Computed values

crystal	symmetry	case	functional	remark	result	expt.
rhombohedral Co4Al3Si	R3	(0001) in-plane biaxial strain of +0.8%	PBE	-	near-Fermi-level density of states (DOS, window half-width ≈ 0.2 eV) 0.768 states/eV per atom; spin polarization near the Fermi level -1.40 %; largest local spin magnetic moment μ_spin 0.473 μ_B; strain energy Es 1.374 meV atom⁻¹; mean in-plane stress σ∥ (positive = tensile) 2.533 GPa	-
hexagonal Mn3Ni3SbP2	P-6	(0001) in-plane biaxial strain of +1.2%	PBE	-	out-of-plane strain ε⊥ for the (0001) orientation -1.623 %	-
tetragonal LaLuSc2O6	I-42m	-	HSE06	-	calculated minimum direct band gap 4.882 eV	-
hexagonal Pd2Ge	P6_3/mmc	-	PBEsol	-	volume per atom 14.6 Å^3/atom	-
monoclinic Ca2BiTaO6	P2_1/c	external pressure of 8 GPa	PBEsol	-	volume per atom 12.9 Å^3/atom	-
monoclinic FeC2N2O2	C2/m	-	rev-vdW-DF2	-	largest local spin magnetic moment μ_spin 3.521 μ_B	-
rhombohedral CaTlScN2	R3m	-	PBEsol	-	heat of formation -0.92 eV/atom	-
CdCuAl4O8	F-43m	-	SevenNet-l3i5 (machine-learned potential)	-	bulk modulus B 176 GPa	-
trigonal ordered Ge0.2Si0.8C	P3m1	-	PBE	without LO-TO splitting	ω_max(Γ) 898 cm⁻¹	-
monoclinic Mg3SeTe2	C2/m	-	PET-MAD-S 1.6 (machine-learned potential)	-	volume per atom 24.3 Å^3/atom	-
tetragonal Hf2Pd	I4/mmm	-	PBE	-	volume per atom 19.5 Å^3/atom	volume 19.48 Å³/atom (diffraction)
layered perovskite Sr2MoO4	-	-	PBE	-	near-Fermi-level density of states (DOS, window half-width ≈ 0.2 eV) 0.375 states/eV per atom	-